First-principles data

Within DFT (r2SCAN), FeZn2 (Cmcm) is found to have a lowest optical-branch frequency at the BZ center (negative for an imaginary mode) of 54.68 cm-1.

Ti6ZnSi (P-6m2) was studied in r2SCAN+SOC, where its formation enthalpy equals -0.32 eV/atom.

MgBe4S2Se3 (R3m) was studied in PET-OMAD-S+D3(BJ) (machine-learned potential) (remark: without LO-TO splitting), where its highest optical phonon frequency at Γ equals 626 cm-1.

Within DFT (PBEsol), V2Co3 (I4/mmm) is found to have a density of states within about 0.2 eV of the Fermi energy of 0.960 states/eV per atom, a spin polarization near the Fermi level of -17.86 % and a maximum spin magnetic moment on a single atom of 1.144 Bohr magnetons.

BeZn2Te3 (Imm2) was studied in optB88-vdW, where its V/N equals 27.0 Å3/atom.

CaMg6Y (P-6m2) was studied in AM05, where its density of states within about 0.2 eV of the Fermi energy equals 0.774 states/eV per atom.

W2Si3C5 (P3m1) was studied in DFT (PBEsol) (remark: without LO-TO splitting), where its highest optical phonon frequency at Γ equals 798 cm-1.

Within r2SCAN+rVV10, Ta2NiAl3 (P63/mmc) (at 5 GPa) is found to have a V/N of 14.1 Å3/atom.

Within DFT (LDA), 1T-platinum(IV) selenide (P-3m1) (remark: doubtful: it relaxed to a cell whose proportions differ from the given one's by over 8%; without LO-TO splitting) is found to have a highest optical phonon frequency at Γ of 220 cm-1.

YPd6Sb (P4/mmm) was studied in WC, where its density of states within about 0.2 eV of the Fermi energy equals 0.389 states/eV per atom.

EuTi2Ir2 (I4/mmm) (on the lattice of CaTi2Ir2) was studied in DFT (PBEsol), where its average nearest-neighbour interatomic distance equals 2.664 Å and its ⟨d⟩ from the Eu site to its 16 NNs equals 3.328 Å.

SrGe2Cl6 (C2/m) was studied in rVV10, where its formation enthalpy equals -1.56 eV/atom.

Within DFT (PBEsol), NiCuIn4 (P4/mmm) (on the lattice of NiAgIn4) is found to have a density of states within about 0.2 eV of the Fermi energy of 0.404 states/eV per atom.

Rh2CdZn3 (Cmmm) was studied in DFT (LDA), where its V/N equals 13.9 Å3/atom.

Within DFT (r2SCAN), Ag2CdSnSTe3 (Cm) (-3% uniaxial strain along [010], other dimensions held) is found to have an average nearest-neighbour interatomic distance of 2.596 Å, a shortest bond length from S to its first coordination sphere of 2.454 Å and a distance from S to its farthest first-shell neighbor of 2.583 Å.

Within vdW-DF3-opt1, ordered Sn0.5Ge3.5C (I-4m2) (+2% biaxial strain in the (100) plane) (remark: doubtful) is found to have a density of states within about 0.2 eV of the Fermi energy of 0.243 states/eV per atom.

Within DFT (r2SCAN), TiRuSi (Pnma) (remark: without LO-TO splitting) is found to have a highest optical phonon frequency at Γ of 439 cm-1.

Within DFT (PBEsol), Mg2HfTiO6 (R3) (+0.75% uniaxial strain along [0001]) is found to have an E_strain of 0.422 meV atom⁻¹ and a tension-positive uniaxial stress of 1.684 GPa.

ScAl2N3 (I-4m2) was studied in mTASK, where its conduction-band effective mass equals 0.48 m₀.

Within AFQMC, perovskite rubidium calcium hydride is found to have a V/N of 18.2 Å3/atom. Experiment gives it a volume of 18.80 Å³/atom (diffraction).

MgYCu2 (Fm-3m) (on the lattice of MgScCu2) was studied in revTPSS, where its density of states within about 0.2 eV of the Fermi energy equals 0.760 states/eV per atom and its Fermi-surface average of vF equals 4.589 10⁵ m/s.

Within BEEF-vdW, L12 TaRh3 is found to have a V/N of 14.9 Å3/atom. When TaRh3 (Pm-3m) is measured, the volume is 14.38 Å³/atom (diffraction).

L11 PtCu (R-3m) (at 3 GPa) was studied in TM, where its V/N equals 13.2 Å3/atom.

ordered Ge0.375Si0.625 (R3m) was studied in Tersoff (force field) (remark: without LO-TO splitting), where its highest optical phonon frequency at Γ equals 513 cm-1.